MACE-MPA-0 (machine-learned potential) predicts that Y2MnCoO6 (P-6m2) (remark: not the ground state; without LO-TO splitting) has a highest-frequency Γ mode without LO–TO splitting of 732 cm^-1. Experiment gives Y2MnCoO6 (P21/c) a highest zone-centre phonon of 634 cm⁻¹ (polycrystal, 10 K, Raman). MACE-MPA-0 (machine-learned potential) gives HgZnSSe (P3m1) (remark: without LO-TO splitting) a highest-frequency Γ mode without LO–TO splitting of 248 cm^-1.